Sr3CuIrO6 (C2/c): calculated and measured properties

Net moment. Calculations give 0 μB/atom with r2SCAN. In the lab it is 0.05455 μB (saturation moment per atom, chain structure of alternating CuO4 plaquettes and IrO6 octahedra, magnetization).

Volume. Calculations give 14.21 Å³/atom with PET-OMat-S (machine-learned potential), 13.79 Å³/atom with r2SCAN and 13.57 Å³/atom with PBEsol. Measurements give 13.74 Å³/atom (diffraction).